Compound	Space group	Theory	Result	expt.
Na4P2Se6	Cmce, #64	r2SCAN+rVV10	calculated energy gap 2.3 eV	-
double perovskite Pb2MgTeO6	R-3, #148	r²SCAN	position of the strongest infrared absorption line 282 cm⁻¹; band strength A of the most intense infrared absorption 2127 km/mol per formula unit; volume-normalized sum of all IR mode intensities 66.12 km/mol per Å³; IR intensity ratio I_max/ΣI 25 %; frequency of the highest optical mode at q = 0 neglecting LO–TO splitting 746 cm⁻¹	Pb2MgTeO6 (Fm-3m): highest zone-centre phonon = 761 cm⁻¹ (powder, Raman)